With DFT (PBEsol), we obtain for defect chalcopyrite CdGa₂Te₄ (space group I-4) (remark: without LO-TO splitting) a top optical phonon of 215 cm-1. When it is measured, the highest zone-centre phonon is 234 cm⁻¹ (Raman scattering).
With PET-OMat-S (machine-learned potential), we obtain for Ti₃WNi₂Al₆ (space group P2/m) (remark: without LO-TO splitting) a top optical phonon of 375 cm-1.